Experiment gives BeSiN2 (Pna21) a volume of 8.36 Å³/atom (diffraction). PET-OMat-S+D3(BJ) (machine-learned potential) gives chalcopyrite BeSiN2 a mean atomic volume of 8 Å^3/atom.

DFT-PBE gives CsCuI3 [P63/mmc] a frequency of the lowest Γ-point optical mode (negative values denote imaginary frequencies) of -32.39 1/cm.

PBE+U gives GdInOSe2 [P4/nmm] a magnetization M of 0.0 Bohr magnetons per atom.

HSE03 gives Ba2MnHgS4 [P4/mmm] (ferromagnetic (100) planes stacked antiferromagnetically) a magnetization M of 0.0 Bohr magnetons per atom.